DFT results

| formula | symmetry | case | method | remark | volume [Å³/atom] | measured |
|---|---|---|---|---|---|---|
| KHF2 | I4/mcm | -2.4% isotropic strain within the (110) plane | PET-OMAD-S (machine-learned potential) | - | 12.9 | unstrained KHF2 (I4/mcm): volume = 13.68 Å³/atom (diffraction) |
| CuIn2Al3O8 | Cm | -1% isotropic strain within the (001) plane | LDA | - | 10.7 | - |
| NbWTa2Se8 | P3m1 | external pressure of 6 GPa | PBE+D3(BJ) | - | 19.2 | - |
| NbW3Se8 | Pmm2 | uniaxial [100] strain of -3% | GFN1-xTB (tight binding) | - | 18.1 | - |
| Ce2SnPbO6 | R3 | +1% isotropic strain within the (0001) plane | PET-OMat-S (machine-learned potential) | doubtful | 18.3 | - |
| RuRhAl2 | Pm | - | PBE | - | 13.6 | - |
| ZnTiBi2 | P3m1 | -1.2% isotropic strain within the (0001) plane | PET-OMAD-S (machine-learned potential) | - | 27.0 | - |
| PtCu6 | R-3m | external pressure of 5 GPa | PET-OMAD-S (machine-learned potential) | - | 11.8 | - |
| ordered Hg0.5Zn0.5Se | P2 | - | PBE | - | 24.4 | - |
| BaO | P6_3/mmc | - | rigid-ion Morse (force field) | - | 25.9 | - |
| ordered In0.5Ga0.5S | P-6m2 | uniaxial [0001] strain of +1.5% | SevenNet-l3i5+D3(BJ) (machine-learned potential) | - | 24.3 | - |
| cotunnite-type CaH2 | Pnma | - | PET-OMat-S (machine-learned potential) | - | 11.9 | volume = 12.23 Å³/atom (293 K, diffraction) |
| BaSiO3 | Amm2 | - | PBEsol | - | 13.2 | - |
| CrFeCuIn | P4mm | at 8 GPa | PBEsol | not the ground state | 13.3 | - |
| TaReS4 | P-6m2 | - | rev-vdW-DF2 | - | 18.5 | - |
| TlI-type SnS | - | uniaxial [001] strain of +1.6% | rev-vdW-DF2 | - | 24.3 | unstrained SnS (Pnma): volume = 24.31 Å³/atom (diffraction) |